Computed values

calcite (CaCO3), neutral Ca vacancy defect, supercell size: 40 atoms by r²SCAN+rVV10 -> total magnetization of the cell 2 Bohr magnetons, maximum spin magnetic moment on a single atom 0.149 Bohr magnetons
Rb2PdAgF6(100) [I4/mmm], 9.2 Å thick by GGA-PBEsol -> electronic density of states near the Fermi level (within about 0.2 eV) 0.319 states/eV per atom
Al3PAs2(010) [Cc], 17.9 Å thick by GGA-PBE -> ionization energy 5.5 eV
In5GaTe6, free-standing 2D crystal by DFT-LDA -> ionization energy 5.6 eV
Co3Pd(100) [Imm2], 3.9 Å thick by GGA-PBE (remark: doubtful: it includes the strain energy of another functional's geometry) -> specific surface energy 2.4 J m⁻²
ordered BiSbSe1.5Te1.5 [Cm] by HSE06@PBE -> computed VBM–CBM gap 1.1 eV
In2GaPAs2 [P1], neutral antisite In on the Ga sublattice (next to 3 As and 1 P), supercell size: 24 atoms by mBJ -> computed widest gap in the density of states around EF 0.756 eV, computed E_LUMO − E_HOMO 0.756 eV
ordered BiSbS1.5Te1.5 [Cm] by DFT-LDA -> directional harmonic mean hole mass ⟨1/mh*⟩⁻¹ 0.188 m0
NbWMo2S8 [Pmm2] by GFN1-xTB (tight binding) -> V/N 17 Å3/atom
PtSn4 [Ccce] by r2SCAN meta-GGA -> V/N 24 Å3/atom [experimental value: volume = 23.39 Å³/atom (diffraction)]
Zn6S5Se [P3m1], P dopant on a S site (site 5 of 5), site fraction 1/20 by GGA-PBEsol (remark: doubtful: the moment doesn't fit the electron count, so bands are partly filled on this k-mesh) -> total magnetization of the cell 0.524 Bohr magnetons, maximum spin magnetic moment on a single atom 0.080 Bohr magnetons
In2AlAs2Sb [Imm2], neutral Sb vacancy, 30-atom cell, from the pure elements by PET-OMat-S (machine-learned potential) -> E_f 2.0 eV
MnBi2Se2Te2 [R-3m], sheet, 2 layers by GGA-PBE -> electron affinity χ 4.5 eV
SnPbSi4Ge6 [C222] by GGA-PBE -> V/N 25 Å3/atom
ordered Ge0.5Si0.5O2 [C2], N dopant on an O site (site 2 of 5), 12.5% N doping by GGA-PBE -> lattice parameter along the a axis 7.105 Å, unit-cell parameter b 7.899 Å, lattice constant c 7.143 Å, average of the 2 shortest interatomic distances from the doping site 1.714 Å, lattice volume change on a per-atom basis 0.007 %
InGaNSb(11-20) [R3m], 7.8 Å thick by GGA-PBE (remark: doubtful: it includes the strain energy of another functional's geometry) -> specific surface energy 0.2 J m⁻²